DFT results

In experiments on Cu (Fm-3m), the volume is 11.60 Å³/atom (diffraction). PBE gives copper (#225) a volume per atom of 12 A^3/atom. When Sc2O3 (Ia-3) is measured, the volume is 11.96 Å³/atom (diffraction). PBE gives scandia (#164) a volume per atom of 11 A^3/atom. LDA predicts that the Se$_{\mathrm{S}}$ defect in TaMoS$_2$Te$_2$ (#187) (1 out of 8) has an average DOS within approximately ±0.4 eV of the Fermi level of 0.471 states/eV per atom. PBEsol predicts that the (110) surface of GeSiO4 (C2221) (15.0 Å film) has a CBM depth below vacuum of 4.3 eV.